SeOF⁻ formation by electron attachment to gas-phase SeO2F with loss of a neutral oxygen atom by CCSD(T)//ωB97X-D3(BJ) (remark: not checked against measurements) -> thermochemical threshold E_th(0 K) 0.71 eV
amorphous Al2O3 with 7.2 OH/nm², reaction [C2H5O]* + MoF6 → F* + [C2H5O]MoF5 at a full inhibitor layer of ethanol (bound by EtOH + OH* → C2H5O* + H2O; 5.4 per nm²), less one molecule per cell,, 1.11 nm² cell by r2SCAN+rVV10 (remark: not checked against measurements; one patch of a glass that a learned potential made; the slab has a lower form) -> reaction energy to the adsorbed products, relative to the separated reactants -1.72 eV, net reaction energy with reactants and products at infinite separation -0.81 eV
CaNi2Si2 (space group No. 139) by PBEsol -> cell length a 3.939 Å, lattice parameter c 9.5932 Å; vs lab value: a = 3.987, c = 9.672 Å (diffraction)
aqueous-phase reaction of Zn(OH)(OSn(OH)3)(H2O)2 with HF to give SnF(OH)3 and Zn(OH)2(H2O)2, undissociated molecules at 1 mol/L in pure water, no explicit solvent by ωB97M-V/SMD//B3LYP-D4 (remark: checked against only a few measurements; the continuum hydrates HF too weakly) -> free energy of reaction ΔG_r (T = 25 °C) -26.1 kJ/mol, electronic reaction energy 7.5 kJ/mol
reaction Ru(CH2C(CH)CH2)(CO)3* → Ru(CO)3* + CH2C(CH)CH2* on Ru/Si-terminated CsCl-type RuSi(110) by harmonic transition-state theory on RPBE//rev-vdW-DF2 -> lg(k_fwd/s⁻¹) at 200 °C 4.0, lg(k_fwd/s⁻¹) at 300 °C 5.6, lg(k_fwd/s⁻¹) at 400 °C 6.7, common logarithm of the rate constant of the back reaction in s⁻¹ per site, at 300 °C and unit coverages 3.5
cubic diamond (carbon), oxygen at a substitutional site adjacent to a carbon vacancy, charge 0, spin 1, about C3v symmetry, nucleus: C with 3 C at 1.49 to 1.50 Å, with the most spin, mean of 3 alike by DD-PBE0 on HSE06 geometries -> ¹³C isotropic hyperfine parameter a_iso 129 MHz, ¹³C anisotropic hyperfine parameter b (A∥ = a + 2b) 27.4 MHz, atomic spin population (Voronoi partitioning) 0.515 electrons
C2 adsorbed on the mixed aluminum/scandium-terminated (111) face of Al3Sc already carrying 13.8 aluminum adatoms per square nanometer, 1.16 nm² cell by r2SCAN+rVV10//rev-vdW-DF2 (remark: the same calculation in rev-vdW-DF2 missed its lab check on clean surfaces) -> formation energy relative to CH4(g) and H2(g) 3.98 eV
gas-phase dissociative ionization e⁻ + Zr(CF3)(OMe)3 → Zr(OMe)3⁺ + CF3 + 2 e⁻ by r2SCAN-D4//ωB97X-D3(BJ) (remark: not checked against measurements) -> thermochemical threshold E_th(0 K) 8.89 eV
otherwise hydrogen-terminated Si(001) 2x1 surface, reaction Si2H6(g) → SiH3* + SiH3* (dissociative adsorption; SiH3 goes to the Ge atom and SiH3 to the Si atom) at neighbouring atoms of two dimers in one row (bare Si and bare Ge), 2.36 nm² cell by transition-state theory on rev-vdW-DF2//r2SCAN+rVV10 (remark: r2SCAN+rVV10 missed its lab check on barriers) -> lg(k/s⁻¹), adsorbed state → TS, at 800 °C 10.2, lg(k/s⁻¹), adsorbed state → TS, at 1000 °C 10.5
amorphous TiO2 with 4.1 OH/nm², trichloro(cyclopentadienyl)hafnium adsorbed, 1.46 nm² cell, gas at 10 Pa by transition-state theory on rev-vdW-DF2//r2SCAN+rVV10 (remark: not checked against measurements; one patch of a glass that a learned potential made) -> log₁₀ of the equilibrium fractional surface coverage of the undissociated molecule at 250 °C, reactions excluded -2.4
yttrium-doped Hf0.5Zr0.5O2, antipolar orthorhombic phase (Pbca), 12.5% of cation sites doped, 3.12% of oxygen sites vacant as compensation, stress-free, one quasi-random Hf14Zr14Y4O62 cell by r2SCAN+rVV10 -> pseudocubic short-axis length 5.062 Å, intermediate pseudocubic lattice parameter 5.126 Å, length of the longest pseudocubic cell edge 5.257 Å
Mo self-adatom on Mo(110) by RPBE (remark: the same calculation in r2SCAN+rVV10 missed its lab check on barriers) -> hopping barrier along the easiest diffusion direction 0.559 eV
amorphous Si3N4 with 4.3 NH2 and 4.3 NH per nm², reaction HfI4 → HfI3* + I*, 1.16 nm² cell by rev-vdW-DF2//r2SCAN+rVV10 (remark: r2SCAN+rVV10 missed its lab check on barriers; its edge-sharing tetrahedra may be unusually reactive; one patch of a glass that a learned potential made; the saddle may be that of another motion; the slab has a lower form) -> apparent activation energy relative to the separated reactants -0.39 eV
gaseous NS, name: nitrogen monosulfide by binary-encounter-Bethe (BEB) theory on Hartree-Fock orbitals with an ωB97M-V threshold (remark: not checked against measurements) -> total electron-impact ionization cross section at 70 eV 4.65 Å², total electron-impact ionization cross section at 100 eV 4.52 Å², total electron-impact ionization cross section at 200 eV 3.58 Å², total electron-impact ionization cross section at 500 eV 2.09 Å², total electron-impact ionization cross section at 1000 eV 1.27 Å²
Ta in place of one Cu atom in the top plane of the Cu(100) surface by r2SCAN+rVV10 on rescaled rev-vdW-DF2 geometries (remark: the same calculation in rev-vdW-DF2 missed its lab check on pure metals) -> E_sub (Ta replacing Cu, solid Ta and Cu as references) 2.08 eV, ΔE_seg (this site minus the equivalent site at 5.4 Å depth) 0.86 eV
gaseous LaCl2(OiPr), name: dichloro(isopropoxo)lanthanum by ωB97X-D3(BJ) -> La partial atomic charge (Hirshfeld) 0.98 e, charge on each chlorine atom by Hirshfeld partitioning -0.36 e, net charge on the O-i-Pr group from Hirshfeld population analysis -0.26 e
nitrogen substituting for oxygen in amorphous indium gallium oxide with In:Ga = 3:1, at an O site originally bonded to In at 2.14 Å, In at 2.19 Å, In at 2.28 Å by r2SCAN (remark: a learned potential made the glass; not checked against measurements, and a related check on crystals missed; a single hole may be bound too weakly; one site in one model) -> trap depth E_c − E_t (+1/0) 0.18 eV, trap depth E_c − E_t (0/-1) 0.27 eV, trap level E_t − E_v (+1/0) 1.20 eV, trap level E_t − E_v (0/-1) 1.12 eV
interstitial oxygen in amorphous indium gallium oxide (In:Ga = 2:1), at a site where it rests at charge 0 as a peroxide ion, with O bonded to Ga at 1.98 Å, In at 2.26 Å, and O bonded to In at 2.22 Å, In at 2.24 Å, Fermi level at the conduction band minimum, against ½O2 by HISS (remark: a learned potential made the glass; not checked against measurements, and a related check on crystals missed; a single hole may be bound too weakly; one site in one model) -> charged-state formation energy (q = -1) 0.21 eV
gas-phase reaction Al(CH3CH(CH3)O)(CH3)2 + SiH3NHSiH3 → Al(N(SiH3)2)(CH3)2 + CH3CH(CH3)OH, second reactant: a molecular model of an imide bridge; surface modeled: silicon nitride by ωB97M-V//ωB97X-D3(BJ) -> Eckart tunnelling correction κ for the highest-energy TS at 100 °C 1, Eckart tunnelling correction κ for the highest-energy TS at 200 °C 1, Eckart tunnelling correction κ for the highest-energy TS at 300 °C 1, Eckart tunnelling correction κ for the highest-energy TS at 400 °C 1
Rh(111) with 4.0×10¹⁴ cm⁻² Br adsorbed on the terrace, etch step *RhBr + *Br → RhBr2(g) (the Rh is an adatom, and takes Br from the terrace), 0.99 nm² cell by transition-state theory on rev-vdW-DF2//r2SCAN+rVV10 (remark: not checked against measurements; a higher saddle may lie on the way; another form of the site takes a further ligand with no barrier; its electronic state is in doubt; r2SCAN+rVV10's magnetism here may be an artefact; the products lie above the transition state) -> log10(k [s⁻¹]) of the activated step at 25 °C 10.3, log10(k [s⁻¹]) of the activated step at 250 °C 11.2, log10(k [s⁻¹]) of the activated step at 600 °C 11.6
interstitial Al atom in amorphous hydrogenated silicon nitride, a-SiN:H, containing 20 at.% H, mean over cells' lowest sites by HSE06 on r2SCAN geometries (remark: not checked against measurements; the glass is a bond-switching model; the guest binds to a flaw of the glass in some cells) -> trap level E_t − E_v (+3/+1) 1.14 eV
CaPd5 (space group P6/mmm) by PBEsol (remark: not checked against measurements) -> Sharvin conductance per unit area through the (0001) plane 0.933 ×10¹⁵ S/m², Sharvin conductance per unit area through the (10-10) plane 0.645 ×10¹⁵ S/m², Sharvin conductance per unit area through the (11-20) plane 0.663 ×10¹⁵ S/m², Sharvin conductance per unit area through the (10-11) plane 0.899 ×10¹⁵ S/m², orientation-averaged ballistic conductance per unit area 0.813 ×10¹⁵ S/m²
one Rh atom on free-standing pristine monolayer 1H-MoTe2, at the transition state for passing through by r2SCAN+rVV10 -> magnitude of z relative to the sheet midplane 2.10 Å, Bader charge of Rh -0.40 e, Hirshfeld-partitioned spin magnetization on Rh 0.20 μB, total magnetic moment 1 μB, shortest Rh–Mo distance d_min 2.35 Å, shortest Rh–Te distance d_min 2.44 Å
gaseous As(O)H2, name: dihydridooxoarsenic by B2GP-PLYP-D3(BJ)//ωB97X-D3(BJ) (remark: not checked against measurements) -> IP_vert 10.23 eV, adiabatic IP 8.86 eV, vertical EA 2.09 eV, AEA 2.32 eV, anion VDE 2.46 eV